Calculated properties

SevenNet-0 (machine-learned potential) predicts that Ti5Nb in Amm2 (remark: doubtful) has a cell volume per atom of 17.3 Å³/atom.
DFT-PBEsol predicts that Al6As2PSb3 in Cm (remark: doubtful: it relaxed to a cell whose proportions differ from the given one's by over 8%) has a cell volume per atom of 25.4 Å³/atom.
WC gives BrCsF2 in P63/mmc a cell volume per atom of 31.4 Å³/atom.
SevenNet-l3i5+D3(BJ) (machine-learned potential) predicts that BeCd5S3Te3 in Cm (ε_biax = -3.6% in the (001) plane) has a cell volume per atom of 26.6 Å³/atom.
r²SCAN+D3(BJ) predicts that XeC2O4F2 in C2/m has a cell volume per atom of 16.7 Å³/atom.
DFT-PBEsol predicts that CoGa4IrSc2 in Amm2 (ε_biax = +2% in the (001) plane) has a cell volume per atom of 16.1 Å³/atom.
rev-vdW-DF2 predicts that MnTe2 in Cmce (ε_biax = +0.8% in the (001) plane) has a cell volume per atom of 25.8 Å³/atom. As measured, unstrained MnTe2 (Pa-3) has a volume of 27.89 Å³/atom (diffraction).
r²SCAN+D3(BJ) gives BaH4O4P2 in Ccce (+0.5% [001] uniaxial strain) a cell volume per atom of 13.0 Å³/atom. When unstrained BaH4O4P2 (Ccce) is measured, the volume is 13.64 Å³/atom (296 K, diffraction).
hybrid DFT (HSE06) gives O2Ti in P63/mmc a cell volume per atom of 24.0 Å³/atom. Experiment gives O2Ti (P42/mnm) a volume of 10.38 Å³/atom (diffraction).
SevenNet-0 (machine-learned potential) gives AsFHfO4 in C2/m a cell volume per atom of 13.2 Å³/atom.
DFT (LDA) gives MnTe in F-43m a cell volume per atom of 28.0 Å³/atom. In the lab, MnTe (P63/mmc) shows a volume of 25.70 Å³/atom (300 K, diffraction).
MACE-MPA-0 (machine-learned potential) predicts that CuDyGe2Ni in I-4m2 has a cell volume per atom of 16.5 Å³/atom.
MEAM (force field) gives FeMn3Ni3 in R3m (-1.6% [0001] uniaxial strain) a cell volume per atom of 11.6 Å³/atom.
DFT-PBEsol predicts that Cu4O5Sn in I4/m has a cell volume per atom of 10.6 Å³/atom.
PET-MAD-S 1.6+D3(BJ) (machine-learned potential) predicts that Zr4N4AtI3 in Pmm2 has a cell volume per atom of 24.4 Å³/atom.
DFT-PBEsol gives Sc2MnPt9 in I4/mmm (I4/mmm order with 67% unlike pairs) (remark: not the ground state) a cell volume per atom of 15.2 Å³/atom.